Computed values

NdCrGe3 (space group P63/mmc) by DFT (PBE) (remark: 4f moments left out) -> largest atomic moment 1.54 μB, magnetisation 0.17 T, size of the spin polarisation at Fermi level 46 %, lead of parallel spins over the best other order 14 meV per magnetic atom
U2O2Se (space group P-3m1, No. 164) by DFT (r2SCAN) -> largest atomic moment 2.13 μB, magnetisation 0.00 T, size of the spin polarisation at Fermi level 0.0 %, lead of parallel spins over the best other order -216 meV per magnetic atom
Mn2Fe5Al (space group P4/mmm, No. 123) by DFT (r2SCAN) -> largest atomic moment 3.25 μB, magnetisation 2.29 T, size of the spin polarisation at Fermi level 49 %, lead of parallel spins over the best other order 21 meV per magnetic atom
Cs2MnCrO4 (space group I-4, No. 82) by DFT (PBE) -> largest atomic moment 3.62 μB, magnetisation 0.23 T, lead of parallel spins over the best other order 41 meV per magnetic atom
Th2UO6 (space group P-3m1, No. 164) by DFT (r2SCAN) -> largest atomic moment 1.72 μB, magnetisation 0.18 T, lead of parallel spins over the best other order 4 meV per magnetic atom
Mn2Fe7Pt3Si8 (space group P4/mmm, No. 123) by DFT (PBE) -> largest atomic moment 3.43 μB, magnetisation 0.00 T, size of the spin polarisation at Fermi level 0.0 %, lead of parallel spins over the best other order -331 meV per magnetic atom
LiGdRh4B4 (space group F222, No. 22) by DFT (r2SCAN) -> largest atomic moment 7.03 μB, magnetisation 0.00 T, size of the spin polarisation at Fermi level 0.0 %, lead of parallel spins over the best other order -4 meV per magnetic atom
ScCrF6 (space group R-3, No. 148) by DFT (r2SCAN) -> largest atomic moment 2.39 μB, magnetisation 0.00 T, lead of parallel spins over the best other order -1 meV per magnetic atom
ZrMn6Ga2Ge4 (space group P6/mmm, No. 191) by DFT (r2SCAN) -> largest atomic moment 2.48 μB, magnetisation 0.81 T, size of the spin polarisation at Fermi level 26 %, lead of parallel spins over the best other order 21 meV per magnetic atom
YTa2Os3 (space group P4/mmm, No. 123) by DFT (r2SCAN) -> largest atomic moment 0.21 μB, magnetisation 0.00 T, size of the spin polarisation at Fermi level 0.0 %, lead of parallel spins over the best other order -12 meV per magnetic atom
Mn4CoGe4 (space group Pmm2, No. 25) by DFT (r2SCAN) -> largest atomic moment 3.56 μB, magnetisation 1.14 T, size of the spin polarisation at Fermi level 31 %, lead of parallel spins over the best other order 18.1 meV per magnetic atom
EuRh2Be2 (space group I4/mmm) by DFT (r2SCAN) -> largest atomic moment 6.65 μB, magnetisation 0.00 T, size of the spin polarisation at Fermi level 0.0 %, lead of parallel spins over the best other order -1 meV per magnetic atom
Cs5Co2O6(O2) (space group C2/m, No. 12) by r2SCAN+U -> largest atomic moment 2.83 μB, magnetisation 0.00 T, lead of parallel spins over the best other order -116 meV per magnetic atom
FeCrVO7 (space group P-1, No. 2) by r2SCAN+U -> largest atomic moment 3.98 μB, magnetisation 0.00 T, lead of parallel spins over the best other order -5 meV per magnetic atom
pyrite-type manganese diselenide by DFT (r2SCAN) -> largest atomic moment 4.35 μB, magnetisation 0.00 T, lead of parallel spins over the best other order -103 meV per magnetic atom; vs experiment: ordered moment = 5 μB (pyrite, for Mn); MnSe2 (P-3m1): saturation moment per atom = 1.3 μB (monolayer, film, approximate, MBE-grown on GaSe-seeded GaAs)
TiMn2 (space group R-3m, No. 166) by DFT (r2SCAN) -> largest atomic moment 2.59 μB, magnetisation 0.51 T, size of the spin polarisation at Fermi level 9 %
lithium manganese oxide (space group Imma, No. 74) by r2SCAN+U+rVV10 -> largest atomic moment 3.34 μB, magnetisation 0.50 T, lead of parallel spins over the best other order -9 meV per magnetic atom
ThCoNi4 (space group R-3m, No. 166) by DFT (r2SCAN) -> largest atomic moment 1.69 μB, magnetisation 0.36 T, size of the spin polarisation at Fermi level 52 %, lead of parallel spins over the best other order 66 meV per magnetic atom
Cs13Fe2O5 (space group P2) by DFT (r2SCAN) -> largest atomic moment 3.14 μB, magnetisation 0.00 T, size of the spin polarisation at Fermi level 2 %, lead of parallel spins over the best other order -104 meV per magnetic atom
rhombohedral lanthanum manganite by DFT (PBE) -> largest atomic moment 3.28 μB, magnetisation 0.77 T, size of the spin polarisation at Fermi level 92 %, lead of parallel spins over the best other order 31 meV per magnetic atom; vs experiment: LaMnO3 (orthorhombic perovskite, Pnma): ordered moment = 3.87 μB (powder, for Mn, earlier experiment)
Li3AgF6 (space group R-3, No. 148) by DFT (r2SCAN) -> largest atomic moment 0.96 μB, magnetisation 0.00 T, lead of parallel spins over the best other order -4 meV per magnetic atom
SrEuRh4P4 (space group P4/mmm, No. 123) by DFT (r2SCAN) -> largest atomic moment 6.67 μB, magnetisation 0.00 T, size of the spin polarisation at Fermi level 0.0 %, lead of parallel spins over the best other order -2 meV per magnetic atom
GdYAl4 (space group F-43m, No. 216) by DFT (r2SCAN) -> largest atomic moment 7.35 μB, magnetisation 0.75 T, size of the spin polarisation at Fermi level 26 %, lead of parallel spins over the best other order 32 meV per magnetic atom
MgVO3 (space group R-3, No. 148) by DFT (r2SCAN) -> largest atomic moment 0.72 μB, magnetisation 0.00 T